Simulation summary

Q: What does PBEsol give for Ni3Pb2S2 in No. 166 (biaxially strained by +1% in the (0001) plane)?
A: The computed band gap is 0.0 eV.

Task: estimate the HSE03 result for zinc-blende hafnium carbide (remark: doubtful: the step to a band edge, which was taken from another method's bands, may not hold here).
Answer: computed band gap 0.8 eV

Task: estimate the HSE06@PBE result for Ga2B2N3As in Pmm2 (at 8 GPa).
Answer: computed band gap 1.7 eV

Task: estimate the HSE03 result for LaSc2S4I in P4/mmm.
Answer: computed band gap 1.3 eV

Q: What does PBEsol give for ZrTaPd2Si4 in No. 6?
A: The computed band gap is 0.0 eV.

Q: What does WC give for matlockite-type BaFCl in No. 129?
A: The computed band gap is 5.3 eV.

Q: What does HSE06@PBE give for Pb2HfSnO6 in No. 87?
A: The computed band gap is 3.5 eV.

Task: estimate the HSE06 result for 1T-tin diselenide in No. 164.
Answer: computed band gap 1.0 eV
As measured, it has a band gap of 1.31 eV (indirect absorption edge at 5-300 K).